Q: What does DFT-r2SCAN give for Be4B6O13 [I-43m]?
A: The volume is 7.4 Å³/atom.

Q: What does DFT-r2SCAN give for TiCu3Al [Cmcm]?
A: The net magnetic moment is 0.00 μB/atom.

Q: What does r2SCAN+U give for AgMnVO5 [Pbam] (temperature: 300)?
A: The share of the heat-carrying phonons' scattering that is by four-phonon collisions at 300 K by the Boltzmann equation in r2SCAN+U is 12.4 % and the free path beyond which half of the heat is carried at 300 K by the Boltzmann equation in r2SCAN+U is 26.0 nm.

Q: What does DFT-HSE06 give for Sc2SeS2 [Immm]?
A: The calculated least direct gap is 2.58 eV.

Q: What does DFT-r2SCAN give for ReAlSi [I4mm]?
A: The net magnetic moment is 0.00 μB/atom.

Task: estimate the r2SCAN with independent particles and HSE06's gap result for Li6Zn2In4Ga8Se12S5 [P-3m1].
Answer: spread of the onset of absorption between polarisations 1.30 eV, electronic permittivity by independent particles 6.60, limiting solar efficiency of a film 500 nm thick 23.4 % and absorption coefficient at 589 nm 1.54 per μm

Task: estimate the DFT-r2SCAN result for Sc2Mg7N [P-3m1] (spin-orbit: if heavy).
Answer: resistivity at 300 K of a square wire 8 nm wide in r2SCAN, with any correction for spin-orbit coupling 21.5 μΩ cm and product of density and phonon-limited resistivity at 300 K 30.7 μΩ cm g/cm³

Q: What does Boltzmann equation in r2SCAN give for CuTa3O8 [P21/c] (temperature: 300)?
A: The mean lattice thermal conductivity at 300 K by the Boltzmann equation in r2SCAN is 4.69 W/(m K), the lattice thermal conductivity in r2SCAN at 300 K in the worst direction is 2.93 W/(m K), the ratio of the lattice thermal conductivity in r2SCAN at 300 K in the best direction to that in the worst is 1.9, the mean width of the phonons, as a share of their frequency, in r2SCAN at 300 K is 2.3 % and the share of the lattice thermal conductivity that is tunnelling between modes at 300 K by the Boltzmann equation in r2SCAN is 14.76 %.

Task: estimate the HSE06, on the structure from r2SCAN+rVV10 result for PbMo4Re2Se8 [P-1].
Answer: electronic permittivity in HSE06 13.88

Task: estimate the HSE06 with spin-orbit coupling result for Li3Ti4PdPt3In3Sn [R3m].
Answer: excess of the least direct gap over the band gap by HSE06 with spin-orbit coupling 0.24 eV and narrowing of HSE06's band gap by spin-orbit coupling 0.07 eV

Q: What does AMSET without the carriers' screening of phonons (r2SCAN's bands fitted to HSE06's, with spin-orbit coupling) give for Ce2CdN2Se2 [P42/nmc]?
A: The mobility of electrons at 600 K by AMSET is 0.0 cm²/(V s), the peak power factor with electrons at 600 K by AMSET is 1.3 μW/(cm K²), the Seebeck coefficient with 10¹⁹ electrons per cm³ at 600 K by AMSET is -666 μV/K, the peak figure of merit with electrons at 600 K for an assumed lattice is 0.08, the mobility of electrons at 600 K by AMSET along the second-best axis is 0.0 cm²/(V s) and the rate at which polar phonons scatter electrons in the pure crystal at 600 K is 362.9 per ps.

Q: What does Boltzmann equation in r2SCAN give for AlGe2AsO8 [Immm] (temperature: 300, grain: 20)?
A: The mean lattice thermal conductivity at 300 K by the Boltzmann equation in r2SCAN is 32.41 W/(m K), the lattice thermal conductivity in its worst direction at 300 K by the Boltzmann equation in r2SCAN is 28.27 W/(m K), the ratio of the best direction's lattice thermal conductivity to the worst's at 300 K by the Boltzmann equation in r2SCAN is 1.39, the mean width of the phonons, as a share of their frequency, at 300 K by the Boltzmann equation in r2SCAN is 0.88 %, the share of the lattice thermal conductivity that is tunnelling between modes at 300 K by the Boltzmann equation in r2SCAN is 1.43 % and the mean lattice thermal conductivity in r2SCAN at 300 K in grains of 20 nm is 9.5 W/(m K).

Experimentally, Li2O2 (P63/mmc) has an optical gap of 3.0 eV (powder, 295 K, UV/Vis diffuse reflectance) and a density of 2.26 g/cm³.
Q: What does PBE0 give for hexagonal Li2O2 [P63/mmc]?
A: The calculated least direct gap is 5.46 eV, the density is 2.38 g/cm³ and the energy above competing phases is -5 meV/atom.

Q: What does the Boltzmann equation for a metal (r2SCAN, scaled by Ziman's formula, with PBEsol's spin-orbit correction) give for HfCoAl2 [Cmcm]?
A: The phonon-limited resistivity at 77 K by Ziman's formula in r2SCAN, with any correction for spin-orbit coupling is 4.16 μΩ cm.

Task: estimate the a thermal average over PBEsol's bands (fitted to HSE06's, with spin-orbit coupling) result for HgCd2BeTe4 [Pmm2] (carriers: holes).
Answer: holes' conductivity mass on HSE06's bands 0.382 mₑ

Task: estimate the r2SCAN+rVV10 result for fully lithiated graphite (LiC6).
Answer: bulk modulus 166 GPa

Q: What does DFT-r2SCAN give for K2Ag(211) surface [I4/mcm] (remark: perhaps lowered by a distortion)?
A: The surface energy is 0.07 J/m2.

Q: What does DFT-HSE06 give for PtGa2O5 [C2/m]?
A: The calculated band gap is 3.58 eV.

In the lab, Y2WO6 (P21/m) shows a density of 6630 kg/m³.
Q: What does DFT-r2SCAN give for Y2WO6 [P212121]?
A: The density is 6.50 g/cm³, the energy above competing phases is 16 meV/atom and the cohesive energy is 7.00 eV/atom.

Q: What does r2SCAN+U give for BeWO4 [I41/a]?
A: The net magnetic moment is 0.00 μB/atom.

Task: estimate the r2SCAN+rVV10 result for La2O2Te(105) surface [I4/mmm].
Answer: surface energy 0.93 J/m2

Task: estimate the DFT-r2SCAN result for Nb5MoB12 [Pmmm].
Answer: density 6.95 g/cm³, cohesive energy 6.90 eV/atom and states at Fermi level 0.34 per eV per atom

Task: estimate the r2SCAN+U result for KDy2CuO4 [P-3m1].
Answer: density 6.52 g/cm³ and energy above competing phases 31 meV/atom

Task: estimate the Boltzmann equation in r2SCAN+U, with As's mass set to 31 result for Ag2Mg2Fe(AsO4)3 [C2/c] (temperature: 300, mass of: As, mass: 31.0).
Answer: mean width of the phonons, as a share of their frequency, at 300 K by the Boltzmann equation in r2SCAN+U, with one element's mass changed 2.71 %, share of the lattice thermal conductivity that is tunnelling between modes at 300 K by the Boltzmann equation in r2SCAN+U, with one element's mass changed 33.45 %, share of the heat-carrying phonons' scattering that is by four-phonon collisions at 300 K by the Boltzmann equation in r2SCAN+U, with one element's mass changed 12.8 % and free path beyond which half of the heat is carried at 300 K by the Boltzmann equation in r2SCAN+U, with one element's mass changed 4.2 nm

Task: estimate the r2SCAN+U result for Ag4Mn3O8 [R-3m].
Answer: net magnetic moment 0.00 μB/atom

Q: What does at 0 K, r2SCAN give for RbTaVO5F [Cc]?
A: The largest clamped Pockels coefficient r is 61.47 pm/V, the largest clamped n³r over the permittivity along the field is 14.20 pm/V and the clamped n³r in the best direction is 507.1 pm/V.

Task: estimate the derived from HSE06, and from the Bethe-Salpeter equation (on r2SCAN's bands, from G0W0's gap), with any spin-orbit correction result for Rb2ErCl5 [Pnma].
Answer: photon energy of the first bright exciton, with its try's spin-orbit shift 7.13 eV

Q: What does r2SCAN+rVV10 give for KTlBi2Te4 [R-3m]?
A: The volume is 35.6 Å³/atom.

Q: What does DFT-r2SCAN give for HoScNi(102) surface [Pnma] (no spin)?
A: The surface energy is 1.35 J/m2.

Q: What does r2SCAN+U give for RhVO4 [Pnc2] (no spin)?
A: The calculated band gap is 0.27 eV.

Task: estimate the r2SCAN+D4 result for TeSeO4 [P42/m].
Answer: energy above competing phases 25 meV/atom

Task: estimate the DFT-PBEsol result for the (10-10) surface of LiPtGa [P-3m1].
Answer: surface energy 1.07 J/m2